Compound; Space group; Theory; V/N [Å³/atom]; measured
BaMnO2I; Cmcm; r2SCAN+U+rVV10; 23.6; -
Y4Mg5Co2; P2/m; r2SCAN; 24.7; -
Sr2YbNbO6; P21/c; r2SCAN; 13.8; volume 13.83 Å³/atom (295 K, diffraction)
TiIrPtZn; F-43m; r2SCAN; 14.5; -
nickel telluride Ni₃Te₄; R3̄m, No. 166; r2SCAN+rVV10; 20.9; -
Ba₂NiRuGa₆ intermetallic; R3̄m, No. 166; r2SCAN; 21.4; -
cobalt gold selenide CoAuSe₂; R3̄m, No. 166; r2SCAN; 19.7; -
La₂Pd₄GaAl intermetallic; P3̄m1, No. 164; r2SCAN; 20.7; -
Hf₂TaMn₉ intermetallic; R3̄m, No. 166; r2SCAN; 15.0; -
BaSr2PbCl8; Pmmm; r2SCAN+rVV10; 29.1; -
scandium ruthenium indium boride Sc₂Ru₅InB₂; P4/mbm, No. 127; r2SCAN; 13.8; -
PrMg₂Cu₉ intermetallic; P6₃/mmc, No. 194; r2SCAN; 14.6; -
calcium zinc fluoride Ca₂ZnF₆; P2₁/c, No. 14; r2SCAN; 13.7; -
BiPtTeO₆; P3̄1c, No. 163; r2SCAN; 13.8; -
Hf₂Nb₂Pd intermetallic; I4/mmm, No. 139; r2SCAN; 18.6; -
zirconium ruthenium silicide Zr₂Ru₅Si₃; Cmc2₁, No. 36; r2SCAN; 14.8; -
Cs2PdI6; Fm-3m; r2SCAN+rVV10; 40.0; -
TiF; P3m1; r2SCAN+U+rVV10; 13.6; -
LuCu₂ intermetallic; Imma, No. 74; r2SCAN; 16.6; -
K₄PbSi₂Se₆; C2, No. 5; r2SCAN+rVV10; 29.3; -
C11H9N3O2S; P21; r2SCAN+rVV10; 10.6; -
cesium copper rhodium bromide CsCuRhBr₆; C2, No. 5; r2SCAN+rVV10; 33.2; -
Cu₂SiTe₃; Fdd2, No. 43; r2SCAN+rVV10; 25.6; -
cesium sodium rhenium hydride CsNaReH₉; Pnma, No. 62; r2SCAN; 11.9; -